Compound; Symmetry; Case; Theory; Remark; net magnetic moment μ [μB per atom]; observed
Li2 Mn1 O8 V3; P63mc, no. 186; -; DFT (PBEsol); -; 0.57; -
Al1 Mn1; Pm-3m, no. 221; -; DFT (PBEsol); -; 0.93; -
vanadium(IV) oxide; I4/m, no. 87; -; DFT-LDA; -; 0.33; -
Co1 Ru1; P63/mmc, no. 194; -; DFT-LDA; -; 0.57; -
Cr1 Mn2 O4; C2/c, no. 15; -; DFT (PBEsol); -; 0.29; Cr1 Mn2 O4 (spinel): saturation moment per atom = 0.154 μB
Co4 Mn1 Ni3; P-4m2, no. 115; +2% uniaxial strain parallel to [001]; DFT (PBE); -; 1.48; -
Cs1 Eu1 I3; P63/mmc, no. 194; -; PBE+U; -; 1.40; -
Ag1 Ca2 Co1; P4/mmm, no. 123; +1% (001) biaxial strain; DFT (PBEsol); -; 0.16; -
Fe1 Ni1; Pm-3m, no. 221; -; AM05; -; 1.73; Fe0.5Ni0.5 (alloy, Fm-3m): saturation moment per atom = 1.65 μB (magnetisation)
Al1 Bi2 Fe1 O6; Pmm2, no. 25; -; rev-vdW-DF2; not the ground state; 0.50; -
Mo3 Re1 S5 Se3; P3m1, no. 156; +1.6% (0001) biaxial strain, out-of-plane dimension fixed; DFT (PBE); -; 0.04; -
Co2 Cs2 F8 Sr1; R-3m, no. 166; -; r2SCAN meta-GGA; -; 0.46; -
α-manganese monotelluride; P63/mmc, no. 194; -2% (0001) biaxial strain; SCAN; -; 0.00; -
FeBr3; R-3; -; rVV10; -; 0.00; -
Cu1 O2 Tl1; R-3m, no. 166; 6 GPa; DFT (PBEsol); -; 0.00; -
Ni1 Zn3; Pm-3m, no. 221; at the lattice parameters of NiPt3; r2SCAN meta-GGA; -; 0.00; -
Co5Ni2SiGe3; P-6m2; at 12 GPa; WC; -; 0.16; -
manganic chloride; R-3, no. 148; -; rev-vdW-DF2; -; 1.00; -
Nb1 O6 Pb2 Ru1; P4/mcc, no. 124; -; DFT (PBEsol); -; 0.08; -
B2 CuZr; -; +1.6% uniaxial strain parallel to [110]; DFT (PBEsol); doubtful; 0.06; -
C4 Cr1 Ta1 V2; C2/m, no. 12; at the lattice parameters of V2TaMoC4; DFT (PBE); -; 0.16; -
thortveitite-type dimanganese diphosphate; -; +1% (100) biaxial strain; AM05; -; 0.91; -
L12 triiron aluminide; -; in the ferromagnetic phase; DFT (PBEsol); -; 1.69; Fe3Al (Fm-3m): saturation moment per atom = 1.3 μB
Cu5 Gd1 Sn1; Pnma, no. 62; -; PBE+U; -; 0.00; -